Within DFT (PBEsol), MgGa$_2$GeN$_4$ in Pmm2, orthorhombic is found to have a volume of 12 Å³ per atom.
Within DFT (PBEsol), Mo$_3$Fe$_3$Sn$_2$ in Amm2, orthorhombic is found to have a volume of 15 Å³ per atom.
Within revPBE, MgNiTe$_2$ in P$\bar{4}$m2, tetragonal is found to have a volume of 30 Å³ per atom.
GaB$_5$N$_3$As$_3$ in P$\bar{6}$m2, hexagonal was studied in rev-vdW-DF2, where its volume equals 14 Å³ per atom.
Mg$_4$CdZnO$_6$ in P$\bar{3}$m1, trigonal was studied in SevenNet-0 (machine-learned potential), where its volume equals 10 Å³ per atom.
Within rev-vdW-DF2, MgO in P4/mmm, tetragonal is found to have a volume of 16 Å³ per atom. Measurements on MgO (Fm-3m) find a volume of 9.35 Å³/atom (300 K, diffraction).
Within DFT (PBEsol), Hf$_2$WTi$_2$C$_5$ in R3m, rhombohedral (under uniaxial strain of +2.25% in the [1$\bar{1}$00] direction) is found to have a volume of 11 Å³ per atom.
Within PBE+D3(BJ), Zn$_2$NCl in P3m1, trigonal (ε$_{biax}$ = +3% in the (0001) plane) is found to have a volume of 17 Å³ per atom.
BC8 Ge was studied in DFT-LDA, where its volume equals 20 Å³ per atom. As measured, Ge (Fd-3m) has a volume of 22.63 Å³/atom (298 K, diffraction).
Within PBE+D3(BJ), ScTl$_2$P$_2$As in P$\bar{6}$m2, hexagonal is found to have a volume of 28 Å³ per atom.
Pd2CuIn in P3m1 was studied in DFT (PBEsol), where its volume equals 16 Å³ per atom.
NbS$_2$ in P$\bar{3}$m1, trigonal was studied in GFN1-xTB (tight binding), where its volume equals 15 Å³ per atom.